Calculated properties

According to PBEsol, Sn replacing P (Sn$_{\mathrm{P}}$) in wurtzite-derived Mg$_2$PN$_3$ (on 1 of 12 sublattice sites) (remark: doubtful: the cell isn't fully relaxed) has a theoretical widest gap near the Fermi level of 3.288 eV and a theoretical gap between filled and empty levels of 0.000 eV. Measurements on undoped Mg2PN3 (Cmc21) find an optical gap of 5.0 eV (at an unstated temperature, by diffuse reflectance spectroscopy).
According to PBEsol, a neutral O vacancy (V$_{\mathrm{O}}$) (site 1 of 4) in GaSc$_3$O$_6$ [Cmc2$_1$] (periodic cell with 40 atoms) has a theoretical widest gap near the Fermi level of 2.257 eV and a theoretical gap between filled and empty levels of 2.257 eV.
According to DD-r2SCANH, Cd replacing Hg (Cd$_{\mathrm{Hg}}$) (site 2 of 2) in Mo$_2$Hg$_2$O$_7$ [P$\bar{1}$] (on 1 of 8 sublattice sites) has a theoretical widest gap near the Fermi level of 3.539 eV and a theoretical gap between filled and empty levels of 3.539 eV.
According to HSE06, vacancy-ordered double perovskite cesium tellurium bromide [Fm$\bar{3}$m] has a theoretical widest gap near the Fermi level of 2.796 eV and a theoretical gap between filled and empty levels of 2.796 eV. In experiments on it, the optical gap is 2.68 eV (powder, UV-visible absorption).
According to HSE06, P replacing N (P$_{\mathrm{N}}$) (site 1 of 6) in ordered YSc$_{1.5}$Al$_{0.5}$N$_3$ [Pm] (on 1 of 12 sublattice sites) has a theoretical widest gap near the Fermi level of 1.112 eV and a theoretical gap between filled and empty levels of 1.112 eV.
According to SG4, silver orthophosphate (Ag$_3$PO$_4$) [R3c] has a theoretical widest gap near the Fermi level of 0.563 eV and a theoretical gap between filled and empty levels of 0.563 eV.
At the r²SCAN level, Pd substituting for Ca in CaSnO3 [R-3] (1 in 6) shows a theoretical widest gap near the Fermi level of 1.722 eV and a theoretical gap between filled and empty levels of 1.722 eV. Experiment gives undoped CaSnO3 (R-3) a band gap of 4.4 eV (powder, optical absorption).
According to HSE06, wurtzite-stannite Cu$_2$MgSiS$_4$ has a theoretical widest gap near the Fermi level of 3.057 eV and a theoretical gap between filled and empty levels of 3.057 eV. As measured, it has a band gap of 3.2 eV (orthorhombic).
According to r²SCAN, AgYSe$_2$ [P2$_1$2$_1$2$_1$] has a theoretical widest gap near the Fermi level of 1.577 eV and a theoretical gap between filled and empty levels of 1.577 eV.
At the HSE06 level, As replacing S (As$_{\mathrm{S}}$) (next to 1 Cu, 2 In and 1 Sn) in SnInCuS$_4$ thiospinel [Imma] (on 1 of 16 sublattice sites) shows a theoretical widest gap near the Fermi level of 0.591 eV and a theoretical gap between filled and empty levels of 0.000 eV. Measurements on undoped SnInCuS4 (alloy, Fd-3m) find a band gap of 1.58 eV (80 K, photoluminescence).
According to r²SCAN, Cd substituting for In (next to 3 As and 1 Sb) in In2Al6AsSb7 [P3m1] (1 in 6) has a theoretical widest gap near the Fermi level of 0.980 eV and a theoretical gap between filled and empty levels of 0.000 eV.
At the r²SCAN level, a 2D sheet of ordered BiSbSe$_{1.5}$Te$_{1.5}$ shows a theoretical widest gap near the Fermi level of 0.656 eV and a theoretical gap between filled and empty levels of 0.656 eV.
According to GFN1-xTB (tight binding), ordered Si$_{0.5}$Ge$_{0.5}$ [Cm] has a theoretical widest gap near the Fermi level of 0.318 eV and a theoretical gap between filled and empty levels of 0.318 eV. As measured, Si0.5Ge0.5 (alloy, amorphous) has an optical gap of 1.45 eV (film, hydrogenated a-Si,Ge:H, about 50 at.% Ge, glow discharge, Tauc plot).
At the TM level, a neutral O vacancy (V$_{\mathrm{O}}$) (site 2 of 3) in AgGeAsO$_5$ [C2/c] (periodic cell with 32 atoms) shows a theoretical widest gap near the Fermi level of 1.106 eV and a theoretical gap between filled and empty levels of 1.106 eV.
According to M05, BiCdS$_2$Cl [C2/m] has a theoretical widest gap near the Fermi level of 3.814 eV and a theoretical gap between filled and empty levels of 3.814 eV.
At the r²SCAN level, a neutral Se-on-Sn antisite in SnGeSe4 [Pc] (36-atom cell) shows a theoretical widest gap near the Fermi level of 1.293 eV and a theoretical gap between filled and empty levels of 1.293 eV.